With DD-r²SCANH, we obtain for Si2O3(OH)2 [Ccc2, No. 37] a calculated band gap of 10.44 eV. As measured, MnSb (NiAs type, P63/mmc) has an ordered moment of 3.3 μB (powder, for Mn, 293 K, magnetic form factor extrapolated to zero scattering vector, neutron diffraction). As measured, MnSb (hexagonal, P63/mmc) has a saturation magnetisation of 0.892 T. With r²SCAN, we obtain for zincblende MnSb a largest atomic moment of 4.12 μB, a magnetisation of 0.78 T, a size of the spin polarisation at Fermi level of 100 % and a lead of parallel spins over the best other order of 71 meV per magnetic atom. Calculations on TiB2 [Cmmm, No. 65] with r²SCAN yield a net moment of 0.00 μB/atom. Experiment gives TaC (Fm-3m) a volume of 11.04 Å³/atom (diffraction). With GGA-PBEsol, we obtain for TaC [P63/mmc, No. 194] a volume of 10.9 Å³/atom. Calculations on Ca4LaSbTe4 [Cmmm, No. 65] with r²SCAN yield a net moment of 0.00 μB/atom. With r²SCAN+D4, we obtain for PtTeCl [P21/c, No. 14] (no spin) an energy of formation of -0.50 eV/atom. Calculations on RbSbSe [Pnma, No. 62] with optB86b-vdW yield a net moment of 0.00 μB/atom. Calculations on CoNbO4 [C2/m, No. 12] with GGA-PBE yield an energy of formation of -1.95 eV/atom. With HSE, we obtain for SrMg4SiSb2 [R-3m] a calculated least direct gap of 1.72 eV. With r²SCAN+D4, we obtain for C6N4S6 [P-1, No. 2] an energy of formation of 0.33 eV/atom. Calculations on SrAl2ThO6 [Pmma, No. 51] with r²SCAN yield a net moment of 0.00 μB/atom. With r²SCAN, we obtain for Fe2CuGe2 [Pmma] a net moment of 0.00 μB/atom. In experiments on BiS0.6Se0.4I (alloy, Pnma), the smallest direct gap is 1.48 eV (film, doped, UV-vis-NIR diffuse reflectance). With r²SCAN+D4, we obtain for Bi5Se2S3I5 [Cm, No. 8] a calculated least direct gap of 2.07 eV. With r²SCAN+U, we obtain for Sr2TiReO6 [I4/m, No. 87] a density of 6.85 g/cm³ and an energy above competing phases of 22 meV/atom. With r²SCAN, we obtain for NaAuTaTe3 [P21/m, No. 11] an energy of formation of -0.42 eV/atom. Calculations on LiPuO3 [P63/mmc] with r²SCAN yield a density of 8.71 g/cm³ and a cohesive energy of 5.40 eV/atom.